In the lab, ScS (Fm-3m) shows a superconducting temperature of 4.8 K (by specific heat, on a polycrystal).
Q: What does anisotropic Eliashberg theory in r2SCAN give for B1 scandium monosulphide?
A: The superconducting temperature by anisotropic Eliashberg theory in r2SCAN is 9.2 K.

Q: What does DFT-r2SCAN give for Fe5Ge6Te6 [P-3m1]?
A: The volume is 22.9 Å³ per atom.

Task: estimate the r2SCAN+U result for Na2NiO4Ti [C2/c].
Answer: magnetic moment 0.00 μB per atom

Task: estimate the DFT-r2SCAN result for the (01-18) surface of In7GaSe8 [R3m] (remark: may be polar).
Answer: surface energy 0.37 J/m²

Q: What does r2SCAN, quasi-harmonic to first order give for Fe4CoGa2 [R-3m]?
A: The mean linear thermal expansion at 300 K by r2SCAN is 15.0 10⁻⁶/K, the mean linear thermal expansion from 300 to 1000 K by r2SCAN is 15.9 10⁻⁶/K, the mean Grüneisen parameter at 300 K by r2SCAN is 2.07 and the thermal pressure coefficient at 300 K by r2SCAN is 6.64 MPa/K.

Task: estimate the DFT-r2SCAN result for K6SrBi [P4/nmm].
Answer: density 1.65 g/cm³, energy above competing phases 32 meV/atom, cohesive energy 1.45 eV/atom and states at Fermi level 0.49 per eV per atom

Q: What does DFT-r2SCAN give for AsCsF2O [P2_12_12_1]?
A: The formation energy is -2.23 eV per atom.

Task: estimate the r2SCAN+rVV10 result for a (01-12)-oriented surface of Rh2S3Sn3 [R-3] (remark: may be polar).
Answer: surface energy 1.27 J/m²